Computed values

Formula & Space group & System & Functional & Remark & Result & experiment \\
\hline
C$_6$H$_4$S$_4$ & P2$_1$/c & - & DD-RSH-CAM & - & calculated E$_{gap}$ 3.1 eV & - \\
Pb$_2$SSnSrTe$_3$ & Pm & uniaxial strain ε = +1% along [100] & HLE17 & doubtful & hole effective mass (harmonic mean over directions) 0.221 m₀ & - \\
ordered Hf$_{0.5}$Zr$_{1.5}$MoSi$_2$ & Amm2 & under biaxial strain of -1% in the (001) plane & PBEsol & - & volume 16 Å³ per atom & - \\
AgNb$_4$ & Fmmm & - & MACE-MPA-0 (machine-learned potential) & - & lowest zone-centre optic mode frequency (negative when imaginary) 58.64 cm^-1 & - \\
pentacene & P$\bar{1}$ & at 2 GPa & HISS & - & calculated E$_g$ (direct) 1.007 eV & C22H14 (P-1) at ambient pressure: optical gap = 1.78 eV (10 K, reflectance and transmission) \\
thortveitite-type indium disilicate & - & - & SevenNet-l3i5 (machine-learned potential) & - & ΔE$_f$ -2.2 eV per atom & - \\
N$_3$ScTi$_2$ & P$\bar{3}$m1 & fixed ScHf$_2$N$_3$ cell & AM05 & - & calculated E$_{gap}$ 0.0 eV & - \\
CoNiPd$_2$ & P$\bar{6}$m2 & - & MACE-MPA-0 (machine-learned potential) & - & bulk modulus B 168 GPa & - \\
Cd$_4$Ni$_3$ & R$\bar{3}$m & - & MACE-MPA-0 (machine-learned potential) & - & bulk modulus B 69 GPa & - \\
Mg$_2$Se$_4$Si & P$\bar{3}$m1 & - & MACE-MPA-0 (machine-learned potential) & - & ΔE$_f$ -0.9 eV per atom & - \\
Co$_4$NiPd & P$\bar{6}$m2 & - & PBEsol+DMFT & - & maximum PM-phase persistent d-shell moment 1.113 Bohr magnetons; maximum short-time (τ = 0) d-shell moment 1.724 Bohr magnetons; quasiparticle mass enhancement factor m*/m$_b$ 2.550 & - \\
HfSSe & P2 & - & r²SCAN+D3(BJ) & - & volume 29 Å³ per atom & - \\
cadmium telluride & I4/mmm & - & r²SCAN+rVV10 & - & electronic DOS in a window of about ±0.2 eV centered on the Fermi energy 0.238 states/eV per atom; average electron speed at the Fermi level 4.439 10⁵ m/s & - \\
BiCu$_3$In$_2$ & Amm2 & at 5 GPa & PBEsol+D3(BJ) & - & electronic DOS in a window of about ±0.2 eV centered on the Fermi energy 0.320 states/eV per atom & - \\
MgPbSnTe$_3$ & Imm2 & (100)-plane biaxial strain: +3%, cell clamped out of plane & PBEsol & - & ΔE vs. the undeformed cell 16.88 meV atom⁻¹; average in-plane stress (σ$_{xx}$ + σ$_{yy}$)/2 (tensile > 0) 2.778 GPa & - \\
Au2CdSiSe3Te & Cm & - & HSE06 & - & ΔE$_f$ -0.3 eV per atom & - \\
β-Cl$_3$CrRb & C2/m & - & ωB97X & - & maximum spin magnetic moment on a single atom 3.688 Bohr magnetons & - \\
CMg$_2$NTi$_4$ & P$\bar{3}$m1 & uniaxial strain ε = -3% along [0001] & HSE06 & - & electronic DOS in a window of about ±0.2 eV centered on the Fermi energy 0.405 states/eV per atom & - \\
CrFe4Rh & F-43m & +1.5% biaxial strain in the (001) plane & r2SCAN & - & total magnetic moment per atom 2.6 μ_B/atom & - \\
AuIn$_4$Y$_5$ & P4/mmm & - & HSE06 & - & calculated E$_{gap}$ 0.0 eV & - \\
Al$_4$Co$_2$Ni & R$\bar{3}$m & - & HSE06 & - & electronic DOS in a window of about ±0.2 eV centered on the Fermi energy 0.266 states/eV per atom; arithmetic mean of the Voigt and Reuss shear moduli 103.9 GPa; E$_{Hill}$ 256.9 GPa; C11 315.3 GPa; C12 96.36 GPa; C13 90.12 GPa & - \\
AsMnTi & P$\bar{6}$2m & two-up, one-down spin sequence & v2-sregTM & - & total magnetic moment per atom 0.1 μ_B/atom & - \\
HgTe$_3$Zn$_2$ & P1 & - & EV93 & doubtful & hole effective mass (harmonic mean over directions) 0.344 m₀ & - \\
PtPdCdIn & Pmmm & - & PBEsol & - & volume 17 Å³ per atom & - \\
Ba$_2$OTe & P4/nmm & under biaxial strain of -1% in the (001) plane & HSE06 & - & calculated E$_g$ (direct) 2.641 eV; median optical excitation energy 6.476 eV; ΔE vs. the undeformed cell 2.283 meV atom⁻¹; average in-plane stress (σ$_{xx}$ + σ$_{yy}$)/2 (tensile > 0) -1.071 GPa & unstrained Ba2OTe (P4/nmm): band gap = 2.93 eV (single crystal, optical absorption edge) \\
AgFe$_2$SbTe$_4$ & Aem2 & under biaxial strain of -2.4% in the (001) plane & PBEsol+DMFT & - & maximum PM-phase persistent d-shell moment 2.567 Bohr magnetons; maximum short-time (τ = 0) d-shell moment 2.731 Bohr magnetons & - \\
bismuth monotelluride & F$\bar{4}$3m & - & PBEsol & - & ΔE$_f$ 0.3 eV per atom & BiTe (P-3m1): formation enthalpy = -0.1762 eV/atom (298 K, EMF of concentration cells) \\
AlBPSb & Pmm2 & - & WC & - & calculated E$_{gap}$ 0.0 eV & - \\
Ba$_3$CaO$_9$Si$_2$ & P$\bar{3}$m1 & - & MACE-MPA-0 (machine-learned potential) & - & ΔE$_f$ -2.6 eV per atom & - \\
N$_3$W$_2$Zr$_2$ & C2/m & uniaxial strain ε = -0.8% along [100] & HISS & - & calculated E$_{gap}$ 0.0 eV & - \\
InO$_4$Ru & P2$_1$/c & - & PBEsol & - & total magnetic moment per atom 0.2 μ_B/atom & - \\
BiFSrZn & P4/nmm & under biaxial strain of +0.5% in the (001) plane & PBEsol & - & ΔE vs. the undeformed cell 0.282 meV atom⁻¹; average in-plane stress (σ$_{xx}$ + σ$_{yy}$)/2 (tensile > 0) 0.408 GPa & - \\